Calculated properties

## Al3KO5 (#19)
HSE results
calculated least direct gap: 5.75 eV

## Nb8O24SnSr3 (#1)
HSE results
calculated least direct gap: 3.16 eV
calculated band gap with spin-orbit coupling: 3.02 eV

## GaAlO3 (P2/c)
HSE results
calculated least direct gap: 6.10 eV
density: 5.31 g/cm³
energy above competing phases: 26 meV/atom
observed: GaAlO3 (alloy, R-3c): band gap 6.45 eV (film, XPS energy-loss onset)

## Bi2Se3 (#166)
HSE06+D3 results
calculated least direct gap: 0.58 eV
calculated band gap with spin-orbit coupling: 0.24 eV
density: 7.98 g/cm³
energy above competing phases: -63 meV/atom
observed: band gap 0.27 eV (tetradymite, 298 K), density 7.66 g/cm³

## O8Sr6Zr (#225)
HSE results
calculated least direct gap: 5.32 eV

## GaInS3 (#36)
HSE results
calculated least direct gap: 2.92 eV
observed: GaInS3 (P61): band gap 2.73 eV (imaging spectroscopic ellipsometry)

## tetragonal β-Bi2O3
r2SCANh results
calculated least direct gap: 2.79 eV
density: 8.95 g/cm³
energy above competing phases: 8 meV/atom
observed: band gap 2.58 eV (β, tetragonal), density 9.17 g/cm³ (β, metastable phase)

## Dy2O5Si (#15)
HSE results
remark: 4f levels left out
calculated least direct gap: 5.89 eV
calculated band gap with spin-orbit coupling: 5.88 eV